| Compound | Symmetry | Functional | Remark | Result | expt. |
|---|---|---|---|---|---|
| Pt3AgB | C2/m | r²SCAN | - | volume-normalised absorption cross-section of a small spherical particle in water over 400–700 nm 22 μm²/μm³; volume-normalised absorption cross-section of a small spherical particle in water over 700–1350 nm 4.6 μm²/μm³ | - |
| Y2Pt6Ge | C2/m | r²SCAN | - | Pt–Ge nearest-neighbor distance 2.45 Å; Y–Pt nearest-neighbor distance 2.96 Å | - |
| HfZrRuRh | F-43m | r²SCAN | - | ω_p 5.21 eV; square root of the mean-square Fermi velocity 4.82 ×10⁵ m/s; electrical resistivity times electron MFP 9.31 ×10⁻¹⁶ Ω m² | - |
| CaYRh2 | Fm-3m | r²SCAN | - | mean Ca Bader volume 12.1 Å3; mean Y Bader volume 14.8 Å3; mean Rh Bader volume 25.7 Å3 | - |
| KLi2VO4 | I-42m | r²SCAN | - | E_f -2.45 eV atom⁻¹ | - |
| NaCuCdSe2 | P2/c | r²SCAN | - | E_f -0.71 eV atom⁻¹ | - |
| SnGeVO6 | P4_2nm | r2SCAN+U | - | 5s-projected electron count per Sn site in the occupied bands 0.6; occupied Sn 5s band center relative to the valence band maximum -7.05 eV; 5p-projected electron count per Sn site in the occupied bands 0.8; occupied Sn 5p band center relative to the valence band maximum -4.65 eV; 4s-projected electron count per Ge site in the occupied bands 0.6; occupied Ge 4s band center relative to the valence band maximum -8.17 eV | - |
| CaMnP2O7 | P2_1/c | r2SCAN+U | - | unsigned quadrupole coupling constant (QCC) of Mn 17.9 MHz; highest Mn NQR frequency 4.91 MHz | - |
| CaIrZnGa | Amm2 | r²SCAN | - | bare intraband plasma frequency ħω_p 3.79 eV; smallest principal Drude plasma energy ħω_p 1.82 eV; ħω of the lowest plasmon 13.65 eV; localized surface plasmon resonance quality factor −ε_1/ε_2 at 633 nm 0.63; solar absorptivity of the opaque material 38 %; T_lum (film thickness 10 nm) 29 % | - |
| ScZr4TiSi4 | P4/m | r²SCAN | - | elastic stiffness constant C11 259 GPa; elastic stiffness constant C12 63.3 GPa; elastic stiffness constant C13 83.0 GPa; elastic stiffness constant C33 210 GPa; elastic stiffness constant C44 116 GPa; elastic stiffness constant C66 82.5 GPa | - |
| PbCePa2O8 | I-4m2 | r²SCAN | - | energy offset between the first and second valence bands 1.98 eV | - |
| Sc4CuGaO | Cmcm | r²SCAN | - | ω_p 0.67 eV; square root of the mean-square Fermi velocity 2.04 ×10⁵ m/s; electrical resistivity times electron MFP 267 ×10⁻¹⁶ Ω m²; smallest principal plasma frequency 0.46 eV; maximum plasma frequency 0.93 eV; figure of merit ρλ along the optimal transport axis 139 ×10⁻¹⁶ Ω m² | - |
| NdMo6Se8 | R-3 | r²SCAN | - | bare intraband plasma frequency ħω_p 1.21 eV; smallest principal Drude plasma energy ħω_p 0.82 eV; ħω of the lowest plasmon 19.89 eV; solar absorptivity of the opaque material 60 %; T_lum (film thickness 10 nm) 30 %; width of the photon-energy range with hyperbolic dispersion 0.00 eV | - |
| C12H24Cl2CuMn2N4O8 | P-1 | r2SCAN+rVV10 shifted to the HSE06 gap | - | lowest photon energy with direct absorption coefficient α_dir ≥ 1 μm⁻¹ 5.78 eV; calculated absorption onset relative to the band gap 2.47 eV; lowest photon energy with direct absorption coefficient α_dir ≥ 10 μm⁻¹ 6.76 eV; direct optical absorption coefficient α at λ = 589 nm 0.00 per μm; limiting efficiency of a 0.5-micrometre-thick solar cell based on the direct absorption spectrum 0.3 % | - |
| Ni3Se8 | R-3 | r²SCAN | - | saturation magnetization 0.053 T; spin polarization P at the Fermi energy 40 % | - |
| Y2Co5B4 | Fmmm | r²SCAN | - | L* 76; colour parameter a* 1; CIE 1976 b* coordinate 6; CIELAB chroma 6 | - |
| Ba2ZnB2S6 | C2/m | r²SCAN | elastically unstable | elastic stiffness constant C46 7.4 GPa | - |
| RbTa(AsO4)2 | C2/m | r²SCAN | - | mean Rb Bader volume 27.6 Å3; mean Ta Bader volume 8.9 Å3; mean As Bader volume 8.1 Å3; mean O Bader volume 17.2 Å3 | - |
| AuS2Br | C222_1 | r2SCAN+rVV10 | - | average volume per atom 25.9 A^3/atom | - |
| PdPtTeO6 | P-31c | r²SCAN | - | 4d-projected electron count per Pd site in the occupied bands 8.4; occupied Pd 4d band center relative to the valence band maximum -2.01 eV; 5d-projected electron count per Pt site in the occupied bands 7.6; occupied Pt 5d band center relative to the valence band maximum -3.89 eV; 5s-projected electron count per Te site in the occupied bands 0.8; occupied Te 5s band center relative to the valence band maximum -10.27 eV | - |
| Ba2CrSe4 | Pnma | r2SCAN+rVV10 | - | electron mass parallel to the b-axis 0.80 m₀; electron effective mass m_e* along the a direction 2.3 m₀; m_e*[001] 4.2 m₀ | - |
| FeRuPt14 | Amm2 | r²SCAN | - | magnetic moment per atom 0.00 μ_B/atom | - |
| Ru3Sn7 | Im-3m | r²SCAN | - | compression modulus 120 GPa | bulk modulus 118.1 GPa (powder, synchrotron X-ray diffraction in a diamond anvil cell below 8 GPa) |
| C18H14O | P-1 | r2SCAN+rVV10 shifted to the HSE06 gap | - | real part of the refractive index at 589 nm with the electric field 45° off the b axis 1.73; refractive index at 589 nm in a direction 49° from the a axis 2.12; refractive index (589 nm, 38° from c) 2.39 | - |